| Compound | Symmetry | System | Theory | Remark | Result | expt. |
|---|---|---|---|---|---|---|
| NbTe2Br2 | P-1 | biaxially strained by +3% in the (001) plane | rVV10 | without LO-TO splitting | highest zone-center phonon frequency 243 cm-1 | - |
| FePt2Ni | P4/mmm | -2.25% uniaxial strain along [001] | hybrid DFT (HSE06) | - | density of states within about 0.2 eV of the Fermi level 0.258 states/eV per atom; spin polarisation near the Fermi level -42.90 %; largest spin moment on one atom 3.747 μB; energy relative to the unstrained cell 4.629 meV/atom; uniaxial stress, positive in tension -4.708 GPa | - |
| InAl5As4Bi2 | P3m1 | - | DFT (PBEsol) | - | density of states within about 0.4 eV of the Fermi level 0.178 states/eV per atom; shear modulus (Hill average) 19.42 GPa; Young's modulus (Hill average) 52.23 GPa; elastic constant C11 84.82 GPa; elastic constant C12 41.14 GPa; elastic constant C13 37.67 GPa | - |
| Mg2STe | P3m1 | biaxially strained by +0.75% in the (0001) plane | DFT-LDA | - | theoretical smallest direct gap 1.390 eV | - |
| In2Al2N3Sb | Cm | - | DFT-LDA | - | volume 16.6 Å³/atom | - |
| chalcopyrite MgSiP2 | I-42d | - | DD-r2SCANH | - | theoretical band gap 2.23 eV | band gap 2.34 eV (chalcopyrite, UV-vis-NIR transmittance) |
| InGa2AlSb4 | I-4 | - | DFT (PBEsol) | without LO-TO splitting | highest zone-center phonon frequency 299 cm-1 | - |
| ZnSiN2 | I-42d | biaxially strained by +2.4% in the (001) plane | BEEF-vdW | - | energy relative to the unstrained cell 9.442 meV/atom; mean in-plane stress, positive in tension 5.881 GPa | - |
| Hg2GeSiBi4 | I-4 | - | r2SCAN+SOC | - | formation energy 0.22 eV/atom | - |
| CsRbHCl | R3m | -0.8% biaxial strain in the (0001) plane | DFT (PBEsol) | - | theoretical band gap 3.11 eV | - |
| CaTiIr2Ge | I-4m2 | - | PET-OMat-S (machine-learned potential) | - | formation energy -0.68 eV/atom | - |
| AlAgS2 | P-4m2 | - | r2SCAN+SOC | - | volume 21.2 Å³/atom | AlAgS2 (P3m1): volume 18.14 Å³/atom (diffraction) |
| BaPdIn2 | Cmcm | - | optB88-vdW | doubtful: it includes the strain energy of another functional's geometry | formation energy -0.55 eV/atom | - |
| BeCd3Se4 | P-43m | - | DFT (r2SCAN) | - | highest zone-centre vibration of the computed cell 414.1 cm⁻¹ | - |
| Zn3PbSe4 | R3m | - | DFT (PBEsol) | without LO-TO splitting | highest zone-center phonon frequency 219 cm-1 | - |
| Mg4Au | I4/mmm | - | DFT (PBEsol) | - | density of states within about 0.2 eV of the Fermi level 0.352 states/eV per atom | - |
| Ga2In3N5 | I-4m2 | - | AK13 | - | mean electron effective mass 0.10 m_e | - |
| SrBa3O4 | Cmmm | - | SOGGA | without LO-TO splitting | highest zone-center phonon frequency 408 cm-1 | - |
| zinc-blende BeS | F-43m | -1% biaxial strain in the (110) plane | DFT (PBEsol) | - | energy relative to the unstrained cell 2.010 meV/atom; mean in-plane stress, positive in tension -2.246 GPa | - |
| Cr3Sr2As2O2 | I-4m2 | 4 GPa | LDA+U | - | density of states within about 0.2 eV of the Fermi level 0.329 states/eV per atom; spin polarisation near the Fermi level 16.87 %; largest spin moment on one atom 3.779 μB | Cr3Sr2As2O2 (I4/mmm) at ambient pressure: ordered moment 3.1 μB (for Cr, 4 K, neutron powder diffraction) |
| RuNbTi | I4mm | - | DFT (r2SCAN) | - | volume 15.8 Å³/atom | - |
| Al3Pt2 | P-3m1 | - | DFT (PBEsol) | - | lowest optical phonon at the zone centre (negative if imaginary) 111.0 cm⁻¹ | - |
| AgAuSc | I4mm | - | BEEF-vdW | - | formation energy -0.53 eV/atom | - |
| TiVCN | R3m | 7.5 GPa | DFT-LDA | - | density of states within about 0.2 eV of the Fermi level 0.382 states/eV per atom; mean Fermi velocity 4.649 10⁵ m/s | - |